Simulation summary

Ge1 In1 Te1 (No. 166) by HISS+SOC (remark: doubtful: the gap is so narrow that the bands may be crossed or inverted) -> theoretical direct band gap 0.021 eV
Mg2 O4 Si1 (No. 36), P = 20 GPa by r²SCAN (remark: without LO-TO splitting) -> top zone-centre optical mode 976 cm^-1 [observed: Mg2 O4 Si1 (Fd-3m) at ambient pressure: highest zone-centre phonon = 834 cm⁻¹ (Raman)]
CaMnCl6 (C2) by r2SCAN+rVV10 -> lattice parameter a 6.464 Å, lattice constant b 11.24 Å, lattice parameter c 6.065 Å, mass per unit volume 2.487 g/cm^3, mean nearest-neighbor separation 2.333 Å, angle β between the conventional lattice vectors a and c 111.2 deg
Be1 Mg2 Te5 Zn2 (No. 160), ε_[1-100] = -1.2%, uniaxial by HSE06 -> theoretical direct band gap 2.626 eV
Ag2 Ge1 In1 Sr1 (No. 44) by PET-OMat-S (machine-learned potential) -> bulk elastic modulus 51 GPa
Mg1 Mo1 N2 (No. 194) by r²SCAN -> Hill shear modulus 203.7 GPa, VRH Young's modulus 487.0 GPa, elastic stiffness coefficient c11 575.5 GPa, elastic stiffness coefficient c12 167.7 GPa, elastic stiffness coefficient c13 89.71 GPa
Ag6 As1 P1 S8 (No. 6), [100] axis strained by -2.4%, remaining dimensions unchanged by HSE06 -> theoretical direct band gap 1.887 eV, strain energy 3.310 meV atom⁻¹, σ (uniaxial, tension positive) -1.940 GPa
Ni2 Rh1 Zn3 (No. 123) by r2SCAN+rVV10 -> density of states within about 0.2 eV of the Fermi energy 0.338 states/eV per atom
Al3 C1 W8 (No. 89) by HSE06 -> minimum optical phonon frequency ω_min at the Γ point (imaginary modes negative) 80.84 cm^-1
Se4 Sn3 (No. 12) by rVV10 -> density of states within about 0.2 eV of the Fermi energy 0.410 states/eV per atom
F4 In1 Sc1 (No. 15) by GGA-PBEsol (remark: doubtful) -> conduction-band effective mass 2.05 m0
CsRbLi4BiSb (Pmm2) by TASK -> theoretical energy gap 2.29 eV
Cu2GaPSe4 (I-42m), on the lattice of Cu2GaAsSe4 by r²SCAN -> minimum optical phonon frequency ω_min at the Γ point (imaginary modes negative) 46.06 cm^-1
Au1 Ru2 Ti3 (No. 123) by r²SCAN -> density of states within about 0.2 eV of the Fermi energy 0.736 states/eV per atom, unscreened plasma energy averaged over polarisation directions 4.061 eV, Drude plasma frequency for light polarized in the basal plane 4.367 eV, c-axis Drude plasma frequency 3.364 eV, mean ρ0 × λ over crystal directions 12.18 10⁻¹⁶ Ω m², product of resistivity and electron mean free path in the ab plane 11.03 10⁻¹⁶ Ω m²
Ni2 Rh1 Sc1 (No. 123), at the lattice parameters of ScRhPt2 by GGA-PBEsol -> density of states within about 0.2 eV of the Fermi energy 1.191 states/eV per atom, average Fermi velocity 2.504 10⁵ m/s, spin polarisation near the Fermi level -30.81 %, maximum atom-resolved spin moment 0.410 μ_B
Hg1 Te3 Zn2 (No. 24) by OFR2 -> volume 27.0 A^3/atom
Au2 Si2 Y1 (No. 139) by GGA-PBEsol -> density of states within about 0.2 eV of the Fermi energy 0.236 states/eV per atom
Cd3 Mg2 S5 (No. 44), biaxial ε∥ = +2%, (100) plane by GGA-PBEsol (remark: without LO-TO splitting) -> top zone-centre optical mode 338 cm^-1
Li1 O6 Pb2 Sc1 (No. 146), ε_[11-20] = +1.6%, uniaxial by DD-RSH-CAM+SOC -> theoretical energy gap 2.82 eV
Mg5 S1 Te4 (No. 160) by GGA-PBEsol (remark: doubtful: two programs disagree under PBEsol) -> volume 31.0 A^3/atom
HfZn2 (P-3m1) by vdW-DF3-opt2 -> formation energy -0.15 eV/atom
Sr2AsBr (R-3m) by GGA-PBEsol -> volume 31.9 A^3/atom
In2 Pt1 (No. 225) by N12 -> minimum optical phonon frequency ω_min at the Γ point (imaginary modes negative) 134.8 cm^-1
MgHg4STe4 (Imm2) by SOGGA -> formation energy -0.29 eV/atom
KNa2P (Fm-3m) by PBEsol on HSE06 bands with spin–orbit coupling -> spherically averaged electron mobility μn (300 K) 274.4 cm² V⁻¹ s⁻¹
Cu1 Se1 Tl1 (No. 129) by HSE06 -> theoretical direct band gap 1.502 eV
O6 Sc2 Sr3 (No. 139) by WC -> mh* (harmonic average over directions) 1.256 m0
SrIn2S2Se2 (Cccm) by GGA-PBEsol -> vt (polycrystal) 2.030 km s⁻¹, elastic-constant Debye temperature TD 224.3 K
In1 Ta3 (No. 123), biaxial ε∥ = -2.4%, (100) plane by rev-vdW-DF2 -> theoretical energy gap 0.00 eV
Ag2 Cd1 Ge1 S2 Te2 (No. 42) by LAK (remark: doubtful: it includes the strain energy of another functional's geometry) -> formation energy -0.35 eV/atom
Ru2 W1 Zn1 (No. 225) by LDA -> volume 13.6 A^3/atom
rock-salt KCl (Fm-3m) by PET-OMAD-S (machine-learned potential) -> speed of sound (longitudinal, polycrystalline) 3.899 km s⁻¹, vt (polycrystal) 2.194 km s⁻¹, elastic-constant Debye temperature TD 232.9 K [observed: longitudinal speed of sound = 3.88 km/s (298 K), transverse speed of sound = 2.19 km/s (300 K, isotropic average from single-crystal constants), Debye temperature = 224 K (273 K, from elastic constants)]